Calculated properties

[DFT (PBE)] Gd3InN (#221): ρ = 8.553 g/cc, mean NN distance = 2.645 Å, a-axis length = 4.885 Å, mean nearest-neighbour (NN) distance of gadolinium for a coordination number of 2 = 2.443 Å; vs experiment: a = 4.863 Å (diffraction)
[MACE-MPA-0 (machine-learned potential)] ordered PbSe0.375S0.125Te0.5 (#166): mean atomic volume = 32.4 Å³ per atom
[DFT-LDA] Ga2GeTe (#160): formation energy from the elements = -0.13 eV per atom
[DFT (PBEsol)] Sn2Si3C4Ge (Cm), neutral Sn-on-Si antisite (next to 3 C), 30-atom cell, from the pure elements: E_form = 0.32 eV